Simulation summary

compound	space group	case	functional	remark	highest zone-center phonon [cm-1]	measured
HgBa₂CuO₄	No. 123	-1.5% biaxial strain in the (001) plane	MACE-MPA-0 (machine-learned potential)	without LO-TO splitting	587	-
fluorite-type CoSi₂	No. 225	+2% biaxial strain in the (001) plane, other dimensions held	LDA	without LO-TO splitting	332	-
ZrNbCN	No. 123	+3.6% biaxial strain in the (001) plane	PBEsol	without LO-TO splitting	639	-
tetragonal SrC₂	No. 139	-	PBE	without LO-TO splitting	1857	highest zone-centre phonon = 1850 cm⁻¹ (powder)
Al2NP	P3m1	-2.25% biaxial strain in the (10-10) plane	PBE	without LO-TO splitting	663	-
ordered Na₀.₅Li₀.₅Se	No. 194	-	PBEsol	without LO-TO splitting	254	-
rock-salt NbC	-	-0.8% biaxial strain in the (001) plane	MEAM (force field)	without LO-TO splitting	541	unstrained NbC (Fm-3m): zone-centre TO phonon = 17 THz (zone-centre optical mode, TO and LO not distinguished)
SnGeSi₄	No. 44	-	PBEsol	without LO-TO splitting	457	-